Benchmark for HoOCl (P4/nmm)

Formation energy: calculated: r2SCAN+D4 -3.529 eV/atom; DFT-PBE -3.09 eV/atom; r2SCAN+rVV10 -3.558 eV/atom; DFT-r2SCAN -3.449 eV/atom | experiment: -239.2 kcal/mol, or -3.458 eV/atom (formation enthalpy, 298 K); -995.4 kJ/mol, or -3.439 eV/atom (formation enthalpy, powder, 298 K, oxide melt drop solution calorimetry)
Volume: calculated: r2SCAN+D4 16.34 Å³/atom; r2SCAN+rVV10 16.23 Å³/atom; DFT-r2SCAN 16.59 Å³/atom; DFT-PBE 16.98 Å³/atom | experiment: 16.68 Å³/atom (diffraction)